Computed values

CaTa₂O₆ (No. 12), neutral V_Ta defect, 36-atom cell / MS1 / calculated widest gap near the Fermi level: 2.962 eV / calculated gap between filled and empty levels: 0.484 eV [lab value: undoped CaTa2O6 (phase not stated): band gap = 4.0 eV]
scheelite-type ScVO₄, neutral v_O defect, 24-atom cell / r2SCAN+D3(BJ) / calculated widest gap near the Fermi level: 1.365 eV / calculated gap between filled and empty levels: 0.544 eV [lab value: undoped ScVO4 (I41/amd): optical gap = 3.49 eV (77 K, lowest band of the luminescence excitation spectrum)]
Sr4CaB3N6 (Im-3m), O substituting for N, 1 in 12 / SevenNet-l3i5 (machine-learned potential) / substitution energy: -1.6 eV
SrPd₂Si₂ (No. 139), (100)-oriented surface, 8.5 Å film / HSE06 / calculated band gap: 0.0 eV